Computed values

P-AuBr
functional: r2SCAN+rVV10
distance to the convex hull: 8 meV atom⁻¹
cohesive energy of the solid: 2.75 eV per atom
theoretical density: 8.45 g cm⁻³
ΔEf with SOC: -0.080 eV per atom
observed: formation enthalpy = -14 kJ/mol (powder, 298.15 K, evaluated thermochemical table); AuBr (phase not stated): cohesive energy = 2.652 eV per atom (298 K), density = 7.9 g/cm³